Simulation summary

HSE06 hybrid DFT predicts that Er3Cu3Sb4 in I-43d (remark: 4f levels left out) has a theoretical smallest direct band-gap energy Eg,dir of 0.73 eV and a theoretical band gap in the presence of spin-orbit coupling of 0.55 eV.
HSE06 hybrid DFT predicts that Zn2InPN4 in Pmn2_1 has a theoretical smallest direct band-gap energy Eg,dir of 2.88 eV and a theoretical band gap in the presence of spin-orbit coupling of 2.86 eV.
HSEsol predicts that zinc-blende InP in F-43m has a theoretical smallest direct band-gap energy Eg,dir of 1.41 eV, a density of 4.83 g cm⁻³ and a formation energy with respect to competing phases of -234 meV atom⁻¹. Experimentally, it has a band gap of 1.35 eV (300 K) and a density of 4787 kg/m³ (cubic -43m).
HSE06 hybrid DFT predicts that NdSb3Se6 in P21/m (remark: 4f levels left out) has a theoretical smallest direct band-gap energy Eg,dir of 1.18 eV and a theoretical band gap in the presence of spin-orbit coupling of 1.03 eV.
HSE06 hybrid DFT gives CuBeGaSe3 in Cc a theoretical smallest direct band-gap energy Eg,dir of 2.10 eV and a theoretical band gap in the presence of spin-orbit coupling of 2.05 eV.
HSE06 hybrid DFT gives ordered CuAlTe0.5S1.5 in C2 a theoretical smallest direct band-gap energy Eg,dir of 2.39 eV and a theoretical band gap in the presence of spin-orbit coupling of 2.35 eV.
HSE06 hybrid DFT gives SrSn2P2 in R-3m a theoretical smallest direct band-gap energy Eg,dir of 0.22 eV and a theoretical band gap in the presence of spin-orbit coupling of 0.06 eV.
HSE06 hybrid DFT predicts that cinnabar-type HgSe has a theoretical smallest direct band-gap energy Eg,dir of 1.49 eV. In the lab, HgSe (F-43m) shows a band gap of 0.0 eV (zero-gap material).
r2SCAN meta-GGA gives wurtz-stannite Li2CdSiS4 a theoretical smallest direct band-gap energy Eg,dir of 3.23 eV. In the lab, Li2CdSiS4 (Pmn21) shows a band gap of 3.76 eV (orthorhombic).
HSE06 hybrid DFT gives K3Nb2S11 in C2/c a theoretical smallest direct band-gap energy Eg,dir of 2.35 eV and a theoretical band gap in the presence of spin-orbit coupling of 2.32 eV.
HSE06 hybrid DFT predicts that SbSe2 in C2/m has a theoretical smallest direct band-gap energy Eg,dir of 1.33 eV.
HSE06 hybrid DFT predicts that Zn3(AsO4)2 in P21/c has a theoretical smallest direct band-gap energy Eg,dir of 4.54 eV and a theoretical band gap in the presence of spin-orbit coupling of 4.38 eV.
HSE06 hybrid DFT gives LaSbO4 in P2_1/c a theoretical smallest direct band-gap energy Eg,dir of 4.12 eV.
HSE06 hybrid DFT gives Hf2(CN2)N2 in P-3m1 a theoretical smallest direct band-gap energy Eg,dir of 3.87 eV and a theoretical band gap in the presence of spin-orbit coupling of 3.54 eV.
HSE06 hybrid DFT predicts that Ba3Al3N5 in P-1 has a theoretical smallest direct band-gap energy Eg,dir of 2.93 eV and a theoretical band gap in the presence of spin-orbit coupling of 2.79 eV.
HSE06 hybrid DFT gives LiYI4 in P2/m a theoretical smallest direct band-gap energy Eg,dir of 3.21 eV.
HSE06 hybrid DFT gives CuGaGeS4 in I-4 a theoretical smallest direct band-gap energy Eg,dir of 2.76 eV and a theoretical band gap in the presence of spin-orbit coupling of 2.75 eV.
HSE06 hybrid DFT gives SrZnAsF in P4/nmm a theoretical smallest direct band-gap energy Eg,dir of 1.50 eV, a theoretical band gap in the presence of spin-orbit coupling of 1.40 eV, a density of 5.28 g cm⁻³ and a formation energy with respect to competing phases of -4 meV atom⁻¹.
HSE06+D3 predicts that KAg2SbS4 in I-42m has a theoretical smallest direct band-gap energy Eg,dir of 2.15 eV, a theoretical band gap in the presence of spin-orbit coupling of 1.34 eV, a density of 4.38 g cm⁻³ and a formation energy with respect to competing phases of 0 meV atom⁻¹.
HSE06 hybrid DFT predicts that Li2PbSiO4 in I-42m has a theoretical smallest direct band-gap energy Eg,dir of 4.56 eV.
HSE06 hybrid DFT gives Ge4Te3S in R3m a theoretical smallest direct band-gap energy Eg,dir of 0.35 eV and a theoretical band gap in the presence of spin-orbit coupling of 0.31 eV.
HSE06 hybrid DFT gives Ba2AsBr in R-3m a theoretical smallest direct band-gap energy Eg,dir of 1.85 eV and a theoretical band gap in the presence of spin-orbit coupling of 1.80 eV.
HSE06 hybrid DFT predicts that TlAlTe2 in I4/mcm has a theoretical smallest direct band-gap energy Eg,dir of 1.01 eV.
HSE06 hybrid DFT gives ordered Sr0.5Ca0.5P in P-62m a theoretical smallest direct band-gap energy Eg,dir of 1.82 eV, a theoretical band gap in the presence of spin-orbit coupling of 1.13 eV, a density of 3.01 g cm⁻³ and a formation energy with respect to competing phases of -3 meV atom⁻¹.
r2SCAN+rVV10 predicts that Ag4Hg3Sn2Se9 in P1 has a theoretical smallest direct band-gap energy Eg,dir of 0.52 eV.
r2SCAN+rVV10 predicts that Pb2WO5 in C2/m has a theoretical smallest direct band-gap energy Eg,dir of 3.50 eV. Measurements on Pb2WO5 (C2/c) find a band gap of 3.4 eV (powder, UV/Vis reflectance edge).
HSE06+D3 gives KDyTe2 in R-3m (remark: 4f levels left out) a theoretical smallest direct band-gap energy Eg,dir of 2.85 eV and a theoretical band gap in the presence of spin-orbit coupling of 1.44 eV.
HSE06 hybrid DFT gives spinel CoRh2S4 a theoretical smallest direct band-gap energy Eg,dir of 1.56 eV.
HSE06 hybrid DFT predicts that CaFe2O4-type SrIn2O4 has a theoretical smallest direct band-gap energy Eg,dir of 3.57 eV, a theoretical band gap in the presence of spin-orbit coupling of 3.51 eV, a density of 6.83 g cm⁻³ and a formation energy with respect to competing phases of -46 meV atom⁻¹. When SrIn2O4 (Pnma) is measured, the band gap is 3.67 eV (orthorhombic, powder, diffuse reflectance) and the band gap is 3.6 eV (tunnel structure).
HSE06 hybrid DFT predicts that cubic perovskite KZnF3 has a theoretical smallest direct band-gap energy Eg,dir of 8.06 eV.
HSE06 hybrid DFT predicts that Ag2CdSiSe2S2 in Pc has a theoretical smallest direct band-gap energy Eg,dir of 2.28 eV, a theoretical band gap in the presence of spin-orbit coupling of 2.13 eV, a density of 4.95 g cm⁻³ and a formation energy with respect to competing phases of 9 meV atom⁻¹.
HSE06 hybrid DFT gives CuCd2InSe4 in I-42m a theoretical smallest direct band-gap energy Eg,dir of 1.04 eV, a theoretical band gap in the presence of spin-orbit coupling of 0.96 eV, a density of 5.55 g cm⁻³ and a formation energy with respect to competing phases of 8 meV atom⁻¹. Measurements on CuCd2InSe4 (alloy, F-43m) find a band gap of 1.05 eV.